At the r2SCAN+rVV10 level, PdSe [P4_2/mmc, No. 131] shows a volume of 21.6 Å³ per atom. Measurements on PdSe (P42/mbc) find a volume of 19.50 Å³/atom (153 K, diffraction).
According to PET-OMAD-S (machine-learned potential), Ta2Nb2VMoN6 [P-6, No. 174] has a volume of 10.8 Å³ per atom.
At the MACE-MPA-0+D3(BJ) (machine-learned potential) level, cubic BaZrO3 [Pm-3m] shows a volume of 15.2 Å³ per atom. Experiment gives it a volume of 14.73 Å³/atom (diffraction).
At the EAM (force field) level, Fe3Co2Pd [P-3m1, No. 164] shows a volume of 11.9 Å³ per atom.
At the DFT-LDA level, ordered Sn0.125Ge0.125Si0.75 [R3m, No. 160] shows a volume of 21.5 Å³ per atom.
According to PBE+D3, GeC [R-3m, No. 166] (under 3 GPa) has a volume of 14.8 Å³ per atom.
According to rigid-ion Morse (force field), cubic BaTiO3 ([111] axis strained uniaxially by +1%) has a volume of 12.9 Å³ per atom. Measurements on unstrained BaTiO3 (Pm-3m) find a volume of 13.14 Å³/atom (298 K, diffraction).
At the GGA-PBEsol level, VWO5 [Pmn2_1, No. 31] (+2.4% biaxial strain parallel to (001)) shows a volume of 13.0 Å³ per atom.
According to GGA-PBE, Mn2PdCdSb2 [Pm, No. 6] (remark: doubtful: the cells may differ in a second way, such as a distortion that only some of them made, so their differences needn't come from the stated change) has a volume of 21.5 Å³ per atom.
At the r2SCAN meta-GGA level, Nb2O5 [Pbam, No. 55] (+0.75% biaxial strain parallel to (001)) shows a volume of 17.5 Å³ per atom. Experiment gives unstrained Nb2O5 (C2/c) a volume of 11.91 Å³/atom (diffraction).
At the MEAM (force field) level, Fe4CoNi3 [I4/mmm, No. 139] shows a volume of 11.5 Å³ per atom.
At the PBE+U level, Sm3Cr5GeO14 [P3] shows a volume of 12.9 Å³ per atom.